First-principles data

Q: What does r2SCAN+rVV10 give for the (0001) facet of hexagonal AuAgBa2P2 (P-6m2, no. 187) (outermost layer a half layer of Ba, subsurface AuP)?
A: The WF is 1.69 eV.

Q: What does r2SCAN meta-GGA give for the (10-11) facet of rhombohedral Al8HfSc3 (R3m, no. 160) (outermost layer a half layer of Al, subsurface Sc, 3 Al, Sc, Al and Hf)?
A: The WF is 3.91 eV.

Task: estimate the r2SCAN+rVV10 result for the (0001) surface of V2MoSe2S4 (P3m1) (ending in S over V, S, S, V, S and Se).
Answer: WF 5.98 eV

Q: What does r2SCAN meta-GGA give for the (110) surface of Y4AuAl12 (Im-3m) (ending in 2 Al over Y2AuAl2)?
A: The WF is 4.41 eV.

Task: estimate the r2SCAN meta-GGA result for the (111) surface of C15 TaV2 (Fd-3m) (ending in Ta over V).
Answer: WF 3.93 eV

Task: estimate the r2SCAN meta-GGA result for the (100) facet of cubic ZnCu2Zr (Fm-3m, no. 225) (outermost layer 2 Cu, subsurface ZrZn).
Answer: WF 4.51 eV

Task: estimate the r2SCAN+rVV10 result for the (0001) facet of hexagonal C (carbon) (P63/mmc, no. 194) (outermost layer C, subsurface C and C).
Answer: WF 4.33 eV
Measurements on C (graphite (HOPG), P63/mmc) find a work function of 4.56 eV ((0001) face, UPS secondary electron cut-off).

Task: estimate the r2SCAN meta-GGA result for the (10-10) facet of hexagonal Zr3O (P6322, no. 182) (outermost layer 2 Zr, subsurface Zr2O).
Answer: WF 3.05 eV

Task: estimate the r2SCAN meta-GGA result for the (001) facet of tetragonal TaP (tantalum phosphide) (I41md, no. 109) (outermost layer Ta, subsurface P).
Answer: WF 4.44 eV

Q: What does r2SCAN meta-GGA give for the (10-11) facet of hexagonal CdAuCe (P-62m, no. 189) (outermost layer Ce, subsurface Cd)?
A: The WF is 2.78 eV.

Task: estimate the r2SCAN meta-GGA result for the (111) surface of HoAuPb (F-43m) (ending in Pb over Au).
Answer: WF 4.13 eV

Task: estimate the r2SCAN meta-GGA result for the (110) surface of Ta4Fe4Si7 (I4/mmm) (ending in 2 Si (out of 3 Si) over 2 Si, Ta, 2 Fe, 2 Ta, Ta2Si4, 2 Ta, 2 Fe, Ta, 2 Si, 3 Si and 4 Fe).
Answer: WF 5.25 eV